First-principles data

C₂₆H₁₂Br₄FeO₂S₁₂ (C2/c) (+1% (001) biaxial strain) was studied in r2SCAN+D3(BJ), where its V/N equals 15 Å3/atom. Experiment gives unstrained C26H12Br4FeO2S12 (C2/c) a volume of 15.47 Å³/atom (296 K, diffraction).